Simulation summary

crystal, symmetry, case, theory, remark, result, experiment
AlB2N3, P3m1, -1% biaxial strain in the (11-20) plane, PBE0, -, calculated smallest valence-to-conduction band gap at the same k-point 6.471 eV, -
GaZn2Ca3, P4/mmm, -, WC, -, bulk modulus B 41 GPa, -
CdMnSn, P4/nmm, -, TASK, not the ground state, density of states within about 0.4 eV of the Fermi energy 0.437 states/eV per atom; max. atomic spin moment m_s 4.170 Bohr magnetons, -
YRbS2, R3m, -, DFT-LDA, -, calculated band gap 2.2 eV, "YRbS2 (R-3m): band gap = 4.04 eV (doped, band edge in photoluminescence excitation)"